DFT results

Q: What does PET-MAD-S 1.6 (machine-learned potential) give for Al3GaO6 (R-3) (-1% biaxial strain in the (0001) plane)?
A: The V/N is 9 Å^3/atom.

Q: What does LDA give for Cu1 O2 Sn1 (P4mm, #99)?
A: The V/N is 15 Å^3/atom.

Q: What does PBE+D3(BJ) give for Al1 As2 B1 (P-6m2, #187)?
A: The V/N is 21 Å^3/atom.

Task: estimate the PBEsol result for Ag7 In1 O4 (R-3m, #166).
Answer: V/N 18 Å^3/atom

Task: estimate the PBE+D3(BJ) result for As3SbSe3Te3 (Pm).
Answer: V/N 26 Å^3/atom

Q: What does PBEsol give for Co1 Nb2 Ru3 Ti2 (Fmmm, #69) (remark: doubtful)?
A: The V/N is 14 Å^3/atom.

Task: estimate the PET-MAD-S 1.6 (machine-learned potential) result for Hf1 N3 Nb1 Zr1 (Imm2, #44) (uniaxially strained by +2% along [100]).
Answer: V/N 12 Å^3/atom

Q: What does PBE give for Te2 Ti1 Zr6 (P-62m, #189)?
A: The V/N is 22 Å^3/atom.

Q: What does PET-MAD-S 1.6 (machine-learned potential) give for In4 S3 Se3 (R32, #155) ((10-10) plane strained biaxially by -3.6%)?
A: The V/N is 23 Å^3/atom.

Task: estimate the PBE result for cubic caesium cadmium chloride.
Answer: V/N 30 Å^3/atom
In experiments on it, the volume is 28.12 Å³/atom (diffraction).

Task: estimate the MACE-MPA-0 (machine-learned potential) result for Hf5 Te4 (I4/m, #87).
Answer: V/N 25 Å^3/atom

Task: estimate the PBE result for Co5 Cu1 (P-6m2, #187) ((0001) plane strained biaxially by -3%).
Answer: V/N 11 Å^3/atom